According to DFT (PBE), rock-salt ScN [Fm-3m] has a formation energy from the elements of -1.9 eV/atom. Measurements on it find a formation enthalpy of -75 kcal/mol (298 K).
According to r2SCAN meta-GGA, a Ta(Ti) center (site 3 of 3) in VTi₃Si₄ [Pmmm] (1 in 12) has a density of electronic states g(E) within roughly 0.4 eV on either side of the Fermi level of 0.573 states/eV per atom.
At the DFT-LDA level, the (111) surface of fluorite-type CoSi2 [Fm-3m] (12.3 Å film) shows a vacuum work function of 5.2 eV. When CoSi2 (Fm-3m) is measured, the work function is 4.77 eV (photoemission in ultrahigh vacuum).
According to DFT (PBEsol), the (110) surface of zinc-blende GaN [F-43m] (6.4 Å film) has a ⟨d_NN⟩ of 1.886 Å, a film thickness t from the outermost nuclear positions of 4.831 Å and a minimum distance between any two atoms of 1.846 Å.
At the DFT (PBEsol) level, Nb₂CN [P4/mmm] shows a volume of 11 Å^3/atom.
According to r2SCAN+rVV10, a two-dimensional crystal of VHfS₄ [P2/m] (1 layer) has a net spin moment of 0.2 μ_B/atom.
According to DFT (PBE), a HgSbTe₂(112̄0) slab [P6̄m2] (7.7 Å film) (remark: doubtful) has a density of electronic states g(E) within roughly 0.2 eV on either side of the Fermi level of 0.526 states/eV per atom.
At the DFT-LDA level, ReVS₃Te [Pmn2₁] (remark: doubtful: the gap is so narrow that the bands may be inverted) shows a hole conductivity effective mass (directional harmonic mean) of 1.325 m_0.
At the rev-vdW-DF2 level, a neutral Ta vacancy in TiTaNb2N4 [P3m1] (32-atom cell) shows a density of electronic states g(E) within roughly 0.4 eV on either side of the Fermi level of 0.380 states/eV per atom.
At the DFT-LDA level, Mn substituting for Cr in C15 NbCr2 [Fd-3m] (1 in 16) (remark: doubtful: it includes the strain energy of another functional's geometry) shows a ΔE_sub of -0.2 eV.
At the r2SCAN+SOC level, W₄Ge₃Si₅ [Cm] shows a density of electronic states g(E) within roughly 0.4 eV on either side of the Fermi level of 0.141 states/eV per atom.
According to PBE+D3, an InGaSb₂(100) slab [Pmn2₁] (8.9 Å film) (remark: doubtful: it includes the strain energy of another functional's geometry) has a surface energy σ of 0.4 J/m^2.
At the DFT (PBE) level, a SnSiO₄(100) slab [C2] (9.9 Å film) shows an electron affinity of 6.9 eV.
At the DFT (PBEsol) level, MoRuSi [F-43m] shows a volume of 16 Å^3/atom.
According to PET-OMat-S (machine-learned potential), CeCoSn [P4/nmm] has a formation energy from the elements of -0.4 eV/atom.
According to r2SCAN meta-GGA, a neutral V(Te) center in Cs₂MnTe₂ [C2/c] (30-atom cell, from the pure elements) has a formation enthalpy of 3.8 eV.
At the HSEsol level, rock-salt SrTe shows a calculated lowest direct bandgap of 3.164 eV. Experimentally, it has a smallest direct gap of 3.6 eV (optical spectroscopy).
At the DFT (PBE) level, a neutral V(Ag) center (site 2 of 3) in Ag₃Cu₅O₄ [P2/m] (24-atom cell, from the pure elements) shows a formation enthalpy of 0.5 eV.
According to PBE+D3(BJ), Te₂S [C2] has a calculated density of 5.766 g/cc, a ⟨d_NN⟩ of 2.560 Å, a lattice parameter a of 7.106 Å, a lattice parameter b of 4.247 Å, a cell parameter along the c axis of 5.484 Å and a β (conventional cell) of 91.03 deg.
At the PBE+D3(BJ) level, a two-dimensional crystal of In₂TeSe [R3m] (2 layers) shows a ⟨d_NN⟩ of 2.755 Å, a vertical distance between the top and bottom atoms of 13.84 Å and an average layer spacing d_avg of 8.231 Å.
At the DFT (PBEsol) level, GaInO₃ [R32] shows a volume of 11 Å^3/atom. Measurements on GaInO3 (P63/mmc) find a volume of 11.42 Å³/atom (diffraction).
At the DFT (PBE) level, WTi₂VO₈ [Cmm2] shows a lattice parameter a of 6.580 Å, a lattice parameter b of 6.673 Å and a cell parameter along the c axis of 5.901 Å.
At the MACE-MPA-0 (machine-learned potential) level, a SrCo₂As₂(101) slab [I4/mmm] (7.4 Å film) shows a surface energy σ of 0.9 J/m^2.
At the DFT-LDA level, a two-dimensional crystal of W₃SeS₅ (remark: doubtful: it includes the strain energy of another functional's geometry) shows a formation energy from the elements of -0.9 eV/atom.
According to SevenNet-0 (machine-learned potential), CaHfO2F2 [R3m] has a volume of 12 Å^3/atom.
According to PBE0, a neutral V(Cs) center in Cs₄LiFeBr₈ [P4/mmm] (28-atom cell) (remark: doubtful) has a cell spin magnetic moment of 7 μ_B.
At the PW91 level, a (0001) surface slab of Si₃N₄ (about 7 Å thick) shows an electron affinity of 3.9 eV.
At the DFT (PBE) level, an I(Se) center (next to 3 Bi) in a sheet of Bi₃SbSe₃Te₃ (1 in 6) (remark: doubtful) shows a cell spin magnetic moment of 0.280 μ_B and a largest local magnetic moment (spin contribution) of 0.019 μ_B.
At the r2SCAN meta-GGA level, the (100) surface of WMoSi4 [C2/m] (4.1 Å film) shows a vacuum work function of 4.8 eV.
At the DFT (PBE) level, a neutral Cu(P) center in LiCu₂P₂ [I4/mmm] (25-atom cell, from the pure elements) shows a formation enthalpy of 1.2 eV.
According to r2SCAN meta-GGA, an YScN₂(100) slab [P4/nmm] (6.7 Å film) has a surface energy σ of 2.3 J/m^2.
At the DFT (PBEsol) level, a PdNiBi₂(112̄0) slab [P3̄m1] (6.3 Å film) shows a surface energy σ of 1.0 J/m^2.